Benchmark for orthorhombic NdBO3

Volume: calculated: r²SCAN 11.74 Å³/atom; r²SCAN+rVV10 11.6 Å³/atom; GGA-PBE 12.03 Å³/atom | measured: 11.73 Å³/atom (diffraction)
Static dielectric constant: calculated: r²SCAN 13.5 | measured: 11 (ceramic, at microwave frequency)